* BaCo₂N₂ (101) [I4/mcm, No. 140], 7.5-Å-thick slab: HSE06 (remark: doubtful: it includes the strain energy of another functional's geometry) specific surface energy 0.91 J m-2
* Sr₂Au₃CuGa₄ [C222, No. 21], mercury-on-gallium substitution (site 1 of 3), site fraction 1/12: HSE06 (remark: doubtful: it includes the strain energy of another functional's geometry) substitution energy 0.35 eV
* PtPd5As [P4/mmm], neutral Pd vacancy (11-fold site), 28-atom cell: HISS DOS near EF (about ±0.4 eV) 0.416 states/eV per atom
* LiMgN [F4̄3m, No. 216]: PBEsol volume 10.2 A^3/atom
* TiCo₂Al₃ [P4/mmm, No. 123], neutral titanium-on-aluminum antisite defect (8-fold site), 24-site supercell, all Δμ = 0 relative to the elemental phases: PBEsol defect formation energy -0.13 eV
* Ti₄Nb₃ (001) [I4/mmm, No. 139], 11.1-Å-thick slab: PBEsol workfunction 3.84 eV
* Pd₃AgS₄ [P4₂/m, No. 84], nitrogen-on-sulfur substitution, site fraction 1/16: PBEsol substitution energy 2.94 eV
* SrTeO₄ (100) [Pbcn, No. 60], 8.4-Å-thick slab: HSE06 IP 7.58 eV
* tiemannite (HgSe), silicon-on-mercury substitution, site fraction 1/16: r2SCAN unit-cell parameter a 6.192 Å, mean distance between the dopant and its 4 nearest neighbours 2.323 Å, ΔV/V (per-atom volumes) 0.417 %
* Ga2TeS, Zn substituting for Ga (next to 1 Ga, 1 S and 2 Te) in a sheet, 1 in 16: HSE12s (remark: doubtful) electron affinity (EA) 5.30 eV
* CdZn7S6Te2 [P3m1], neutral Zn interstitial, 48-atom cell, from the pure elements: HSE06 defect formation energy 2.53 eV
* V4O3F5 [Imm2], Zr substituting for V (next to 3 F and 3 O), 1 in 12: SOGGA total magnetic moment per cell 26 μB, largest local magnetic moment (spin contribution) 2.427 μB
* CsRbH₂Cl₄ (100) [I422, No. 97], 3.6-Å-thick slab: PBEsol specific surface energy 0.13 J m-2
* CaScSn₆ [P4/mmm, No. 123], niobium-on-scandium substitution, site fraction 1/4: HISS DOS near EF (about ±0.4 eV) 0.398 states/eV per atom
* Hf₃N [R3̄c, No. 167], titanium-on-hafnium substitution, site fraction 1/24: LDA DOS near EF (about ±0.4 eV) 0.687 states/eV per atom
* YGaAl2 [P4/mmm], Pb substituting for Al, 1 in 16: r2SCAN DOS near EF (about ±0.4 eV) 0.336 states/eV per atom
* KCNSe (010) [P2₁/c, No. 14], 7.5-Å-thick slab: LDA IP 5.68 eV
* Pd₂Se₃ (0001) [R3̄c, No. 167], 10.9-Å-thick slab: r2SCAN specific surface energy 0.16 J m-2
* PdSnS₄ [P2/m, No. 10], atomically thin sheet, 2-layer: r2SCAN computed min. direct gap 1.288 eV
* FeCo5Ga6 [C2/m], Cd substituting for Ga (next to 6 Co and 2 Fe), 1 in 12: HISS DOS near EF (about ±0.4 eV) 0.165 states/eV per atom
* Mo₂Cr [P3̄m1, No. 164]: MACE-MPA-0 (machine-learned potential) formation energy 0.10 eV/atom
* FeCo₄Ge, (100) slab, around 15 Å in thickness, indices relative to the ordered structure's axes: HSE06 (remark: doubtful) workfunction 3.97 eV
* MnCo₂CuN [P2/m, No. 10], cadmium-on-copper substitution, site fraction 1/6: r2SCAN substitution energy 0.14 eV
* BaSbAs [P3m1, No. 156]: PET-OMAD-S (machine-learned potential) (remark: doubtful) lowest zone-center optical phonon frequency (negative if imaginary) 38.65 1/cm
* M-type YTaO₄, strontium-on-tantalum substitution, site fraction 1/4: HSE06 computed widest DOS gap near the Fermi level EF 2.844 eV, computed gap between the highest occupied and lowest unoccupied levels 0.200 eV, total magnetic moment per cell 3 μB, largest local magnetic moment (spin contribution) 0.606 μB [experiment: undoped YTaO4 (C2/c): band gap 5.0 eV (transmittance)]
* MnRuNiAl (110) [F4̄3m, No. 216], 6.2-Å-thick slab: PBEsol+DMFT computed energy gap 0.00 eV
* CdSb₂O₆ [P3̄1m, No. 162], molybdenum-on-antimony substitution, site fraction 1/6: r2SCAN total magnetic moment per cell 1 μB, largest local magnetic moment (spin contribution) 0.786 μB
* Mg5Zn3O8 [I4/mmm], Cu substituting for Mg (site 2 of 2), 1 in 10: PBEsol+U (remark: doubtful) computed widest DOS gap near the Fermi level EF 1.152 eV
* Ta₇Mo [P2/m, No. 10], niobium-on-tantalum substitution (site 2 of 4), site fraction 1/28: rev-vdW-DF2 DOS near EF (about ±0.4 eV) 1.232 states/eV per atom
* Sc₂W₂C₃ (001) [C2/m, No. 12], 5.2-Å-thick slab: LDA (remark: doubtful: it includes the strain energy of another functional's geometry) specific surface energy 2.54 J m-2
* Sn₃GeO₈ (001) [Immm, No. 71], 10.0-Å-thick slab: HSE06 specific surface energy 1.21 J m-2
* SrMg₂I₆ [C2/m, No. 12], atomically thin sheet, 2-layer: r2SCAN+D3(BJ) cleavage energy 0.17 J m-2